Calculated properties

* La3Cu3Bi4 (I-43d, #220): r2SCAN+rVV10 and r2SCAN mean ε_∞ 25.27
* ordered Bi2Te1.5S1.5 (R3m, #160): r2SCAN+rVV10 and r2SCAN mean ε_∞ 16.83
* HgCd2Se2S (Cmc21, #36): r2SCAN+rVV10 and r2SCAN mean ε_∞ 7.28
* chalcopyrite AgInSe2 (I-42d): r²SCAN mean ε_∞ 8.50, average static dielectric constant 11.4, mean polar optical phonon energy 23 meV, mean energy of the phonon modes ⟨E_ph⟩ 15 meV; vs measured: electronic permittivity 7.2 (chalcopyrite), static permittivity 11.94 (chalcopyrite, in the basal plane)
* Mg2Ti3O8 (P63mc, #186): r²SCAN mean ε_∞ 4.59
* ordered GaSb0.75As0.25 (P-43m, #215): r2SCAN+rVV10 and r2SCAN mean ε_∞ 14.98; vs measured: GaSb0.75As0.25 (alloy): electronic permittivity 12.1 (film, 77 K, spectral thermal emittance)
* Pb3SnTe4 (P4/mmm, #123): r2SCAN+rVV10 and r2SCAN mean ε_∞ 28.24; vs measured: Sn0.25Pb0.75Te (alloy, Fm-3m): electronic permittivity 38 (film, 300 K, infrared reflectivity)
* Aurivillius-phase barium bismuth tantalate (I4/mmm, #139): r²SCAN mean ε_∞ 5.57
* macedonite (lead titanate): r²SCAN mean ε_∞ 5.90, average static dielectric constant 38.9, mean polar optical phonon energy 65 meV, mean energy of the phonon modes ⟨E_ph⟩ 39 meV; vs measured: electronic permittivity 6.25, static permittivity 200 (tetragonal perovskite, 298 K)
* TiFeIrAl (F-43m, #216): r²SCAN mean ε_∞ 28.50
* MgHg2Te3 (Cc, #9): r2SCAN+rVV10 and r2SCAN mean ε_∞ 9.27
* CuSi2P3 (Cc): r²SCAN mean ε_∞ 12.69
* PbTi2O6 (C2/m, #12): r²SCAN mean ε_∞ 6.50, average static dielectric constant 31.4, mean polar optical phonon energy 76 meV, mean energy of the phonon modes ⟨E_ph⟩ 45 meV
* ZrFeIrAl (F-43m): r²SCAN mean ε_∞ 30.89
* BaSrSnO4 (Cmcm, #63): r²SCAN mean ε_∞ 3.83
* ordered In0.5Ga0.5Te0.5Se0.5 (P3m1, #156): r2SCAN+rVV10 and r2SCAN mean ε_∞ 9.28
* BaAu2GeSe4 (I222, #23): r2SCAN+rVV10 and r2SCAN mean ε_∞ 7.39
* potassium tetrabromopalladate(II) (P4/mmm, #123): r²SCAN mean ε_∞ 3.10, average static dielectric constant 5.0, mean polar optical phonon energy 17 meV, mean energy of the phonon modes ⟨E_ph⟩ 14 meV
* MgTe (F-43m): r²SCAN mean ε_∞ 5.00, average static dielectric constant 7.1, mean polar optical phonon energy 37 meV, mean energy of the phonon modes ⟨E_ph⟩ 20 meV; vs measured: MgTe (β, wurtzite, P63mc): static permittivity 6.1
* Na2(H2SeO3)(SeO4)·H2O (Cmc21, #36): r²SCAN mean ε_∞ 2.57
* TiRuAl2 (F-43m, #216): r²SCAN mean ε_∞ 26.60
* TlI-type tin monosulfide: r2SCAN+rVV10 and r2SCAN mean ε_∞ 16.59; vs measured: SnS (Pnma): electronic permittivity 14 (single crystal, along c, 300 K, oscillator fit to polarised far-infrared reflectivity)
* 2H-MoTe2 (P63/mmc): r²SCAN mean ε_∞ 15.50, average static dielectric constant 16.6, mean polar optical phonon energy 31 meV, mean energy of the phonon modes ⟨E_ph⟩ 20 meV; vs measured: electronic permittivity 8.4 (2H, along c, 77 K, derived from reflectance at 1.6 um, liquid-nitrogen temperature), static permittivity 22.3 (2H, in the basal plane, infrared reflectivity)
* Nb2Ru3Ge2 (R3m): r²SCAN mean ε_∞ 27.46
* C12H8CdN2O4S (P-421m, #113): r2SCAN+rVV10 and r2SCAN mean ε_∞ 2.88
* Bi3O2S3 (I4/mmm, #139): r2SCAN+rVV10 and r2SCAN mean ε_∞ 11.89
* AgCd2AlO4 (I-42m, #121): r²SCAN mean ε_∞ 4.69
* PdSi3P2 (P1): r²SCAN mean ε_∞ 20.57
* chalcopyrite magnesium silicon arsenide: r²SCAN mean ε_∞ 8.70, average static dielectric constant 10.8, mean polar optical phonon energy 44 meV, mean energy of the phonon modes ⟨E_ph⟩ 28 meV
* marcasite-type ruthenium diantimonide: r²SCAN mean ε_∞ 21.59
* CuHg2AlTe4 (Pmn21, #31): r2SCAN+rVV10 and r2SCAN mean ε_∞ 10.68
* anti-K2NiF4-type Ba4Sb2O: r2SCAN+rVV10 and r2SCAN mean ε_∞ 8.00